Computed values

SevenNet-0+D3(BJ) (machine-learned potential) run on Sr2CdTeO6 (C2/m) finished: V/N = 14.0 Å3/atom
MACE-MPA-0 (machine-learned potential) run on bcc Fe (Im-3m) finished: V/N = 11.9 Å3/atom [lab value: volume = 11.64 Å³/atom (10 K, diffraction)]
PET-OMAD-S+D3(BJ) (machine-learned potential) run on SSeW (P6̄m2, hexagonal), P6̄m2 chemical order, 5% hetero-pairs finished: V/N = 17.7 Å3/atom
PET-OMat-S (machine-learned potential) run on Cr₄GeS₈ (F4̄3m, cubic) finished: V/N = 16.3 Å3/atom
DFT (LDA) run on Al₂Co (Cmmm, orthorhombic) finished: V/N = 12.2 Å3/atom
PBE+D3(BJ)-ATM run on ordered Na₀.₅Li₀.₅S (P3m1, trigonal) finished: V/N = 18.6 Å3/atom
DFT-PBEsol run on cubic perovskite CsF₃Sn finished: V/N = 21.0 Å3/atom [lab value: CsF3Sn (P21/c): volume = 22.72 Å³/atom (296 K, diffraction)]
GFN1-xTB (tight binding) run on GeSi₁₁ (P3m1, trigonal) finished: V/N = 22.2 Å3/atom
MACE-MPA-0 (machine-learned potential) run on CaOsO2Se (P4/mmm) finished: V/N = 16.3 Å3/atom
DFT-PBE run on O₆Pb₂SnTi (Pmm2, orthorhombic) finished: V/N = 14.9 Å3/atom
EAM (force field) run on Ni2Co5Pt3 (P3m1) finished: V/N = 12.5 Å3/atom
SevenNet-0 (machine-learned potential) run on La4Al3FeO12 (Im-3m), -1.2% biaxial strain in the (001) plane finished: V/N = 11.2 Å3/atom